1. ZrMoSe3Te in P3m1, -1.6% biaxial strain in the (0001) plane: DFT (r2SCAN) electronic density of states near the Fermi level (within about 0.2 eV) 0.381 states/eV per atom
2. Ge2SiN4 in P21/m, (001)-plane biaxial strain: +2%: DFT (LDA) lattice parameter along the a axis 7.991 angstrom, b-axis length 3.065 angstrom, lattice constant c 7.811 angstrom, ρ 4.619 g cm⁻³, average nearest-neighbor distance 1.780 angstrom, d_min(N–first shell) 1.724 angstrom
3. GeSb2Se2Te2, two-dimensional crystal, uniaxial strain of +1.5% parallel to the shortest primitive vector: rVV10 (remark: doubtful) ionization potential (IP) 5.99 eV
4. TiBiFe2O6 in R3, under an applied pressure of 6 GPa: DFT-PBEsol (remark: not the ground state) lattice parameter along the a axis 5.252 angstrom, lattice constant c 13.87 angstrom, ρ 6.982 g cm⁻³, average nearest-neighbor distance 1.965 angstrom, d_min(Fe–first shell) 1.932 angstrom, distance from Fe to its farthest first-shell neighbor 2.135 angstrom
5. HfSeTe, sheet, +1.5% biaxial strain in its plane: DFT (r2SCAN) strain energy Es 4.227 meV atom⁻¹, mean in-plane stress (σxx + σyy)/2 (negative in compression) 1.122 N/m
6. mu-Nb6Co7 in R-3m, (0001)-plane biaxial strain: +2%: PET-OMat-S (machine-learned potential) strain energy Es 11.64 meV atom⁻¹, mean in-plane stress σ∥ (positive = tensile) 6.405 GPa
7. CuAlCl2Br2 in Cm: PBE+D3(BJ) volume 23.2 A^3/atom
8. ordered In0.5GaAl0.5O3 in R3: PBE+D3 (remark: doubtful: it includes the strain energy of another functional's geometry) E_form -2.06 eV per atom
9. ordered InP0.25As0.75 in P3m1: DFT (LDA) compression modulus 62 GPa
10. Au3TaS2Te2 in Cmm2: DFT (LDA) (remark: without LO-TO splitting) top zone-centre optical mode 378 cm-1
11. Al3P2As in Cm: DFT-PBE (remark: doubtful: it includes the strain energy of another functional's geometry) E − E(Imm2 ordering) 2.088 meV atom⁻¹
12. LiCrS2 in C2/m, -0.5% uniaxial strain along [001]: DFT-PBEsol lattice parameter along the a axis 5.825 angstrom, b-axis length 3.445 angstrom, lattice constant c 5.928 angstrom, ρ 3.436 g cm⁻³, average nearest-neighbor distance 2.416 angstrom, d_min(Li–first shell) 2.533 angstrom; vs measured: unstrained LiCrS2 (ordered NiAs type, P-3m1): density = 3.26 g/cm³ (X-ray density, X-ray diffraction)
13. Sr2CP2Cl2 in C2/m, (001)-plane biaxial strain: -1%: PET-OMat-S+D3(BJ) (machine-learned potential) lowest zone-center optical phonon frequency (negative if imaginary) 46.34 cm-1
14. GaSb in R-3m, at 2 GPa: BLYP (remark: doubtful: it relaxed to a cell whose proportions differ from the given one's by over 8%) electronic density of states near the Fermi level (within about 0.2 eV) 0.597 states/eV per atom, mean Fermi speed 10.10 10⁵ m/s
15. ordered Sn0.25Ge0.375Si0.375 in Cm: DFT (r2SCAN) electronic density of states near the Fermi level (within about 0.2 eV) 0.025 states/eV per atom
16. diamond cubic Si in Fd-3m: DFT-PBE volume 20.4 A^3/atom; vs measured: volume = 20.02 Å³/atom (diffraction)
17. RbO4Cl in F-43m: DFT-PBE (remark: without LO-TO splitting) top zone-centre optical mode 1015 cm-1
18. Pb2BiNbO6 in P4/mmm: DFT-PBE E_form -1.46 eV per atom
19. GST in Cm: DFT-PBE volume 32.2 A^3/atom
20. ZnReS4 in P2/m, on the lattice of CrReS4: DFT-PBEsol average nearest-neighbor distance 2.218 angstrom, ⟨d⟩ from the Zn site to its 6 NNs 2.376 angstrom
21. WNbS2Te2 in P3m1, under uniaxial strain of -3% in the [11-20] direction: rev-vdW-DF2 D(EF) 0.896 states/eV per atom, strain energy Es 8.872 meV atom⁻¹, σ (uniaxial, tension positive) -3.996 GPa
22. NaAlSi2O6 jadeite, (001)-plane biaxial strain: -0.75%: PET-OMat-S+D3(BJ) (machine-learned potential) strain energy Es 0.924 meV atom⁻¹, mean in-plane stress σ∥ (positive = tensile) -2.037 GPa
23. TiCoNiSi6 in I4mm: TPSS (remark: doubtful: the k-mesh, or the interpolation on it, may be too coarse) electronic density of states near the Fermi level (within about 0.2 eV) 0.342 states/eV per atom
24. TiTaMo2 in Pmmm: DFT-PBEsol calculated VBM–CBM gap 0.00 eV
25. CoNi3Si4 in R3, (0001)-plane biaxial strain: -1.5%: DFT-PBEsol electronic density of states near the Fermi level (within about 0.2 eV) 0.269 states/eV per atom, strain energy Es 5.547 meV atom⁻¹, mean in-plane stress σ∥ (positive = tensile) -5.474 GPa
26. HfMoN2 in P-3m1: DFT-PBE mean Fermi speed 3.648 10⁵ m/s
27. VNi2AlO6 in R3: BLYP (remark: doubtful) electron band mass 1.73 m_0
28. ordered Sn0.5Ge0.5F4 in C2/m, under uniaxial strain of +2% in the [010] direction: PBE0@PBE calculated VBM–CBM gap 6.46 eV
29. Cu3PAs in P-6m2, under an applied pressure of 2 GPa: DFT-PBEsol electronic density of states near the Fermi level (within about 0.2 eV) 0.739 states/eV per atom
30. H2TaNbO6 in R-3: DFT (r2SCAN) calculated VBM–CBM gap 2.55 eV
31. RbLi2SrSe4 in I4mm: DFT (LDA) calculated VBM–CBM gap 0.00 eV
32. ordered AlAs0.5Sb0.5 in P3m1, (0001)-plane biaxial strain: -1%: PET-OMAD-S (machine-learned potential) (remark: without LO-TO splitting) top zone-centre optical mode 350 cm-1